Calculated properties

Y2STe2 (R3m) was studied in r2SCAN+D3(BJ), where its atomic volume equals 31.2 Å³ per atom.
WPd4Au (Pmmm) was studied in PBEsol, where its atomic volume equals 15.0 Å³ per atom.
Within PBEsol, Sr3STeSe (P2/m) is found to have an atomic volume of 30.8 Å³ per atom.
Within r2SCAN+rVV10, bismuth oxyselenide (I4/mmm) is found to have an atomic volume of 18.3 Å³ per atom. Experimentally, Bi2O2Se (I4/mmm) has a volume of 18.49 Å³/atom (diffraction).
GaAlZnSeTe3 (P1) was studied in PBEsol, where its atomic volume equals 28.3 Å³ per atom.
Within r2SCAN+SOC, Li3Cu2Au4 (C2/m) is found to have an atomic volume of 14.6 Å³ per atom.
ErNi3Si2 (P6/mmm) was studied in HSE06 (remark: doubtful: the cells may be in different spin or electronic states, so their differences needn't come from the stated change), where its atomic volume equals 13.8 Å³ per atom.
Within r2SCAN, ZnCaO2 (P3_121) is found to have an atomic volume of 13.7 Å³ per atom.
Within r2SCAN+SOC, Nb2ZrC2 (Immm) is found to have an atomic volume of 14.2 Å³ per atom.
Within r2SCAN, La8Al2Ge (C2/m) is found to have an atomic volume of 31.3 Å³ per atom.
Within PBEsol, GeCr2VSeS5 (P1) is found to have an atomic volume of 17.4 Å³ per atom.
Within HSE06, NbScHfB6 (P-6m2) is found to have an atomic volume of 9.5 Å³ per atom.
Within PET-OMat-S (machine-learned potential), Mo6C2AsP (Amm2) is found to have an atomic volume of 13.4 Å³ per atom.
Ti4ZnAlC2 (Amm2) was studied in PBEsol, where its atomic volume equals 13.5 Å³ per atom.
Within r2SCAN+D3(BJ)-ATM, Zn4SSe3 (P3m1) is found to have an atomic volume of 21.7 Å³ per atom.
Within MACE-MPA-0 (machine-learned potential), CuYSTe (P2_1/c) is found to have an atomic volume of 21.8 Å³ per atom.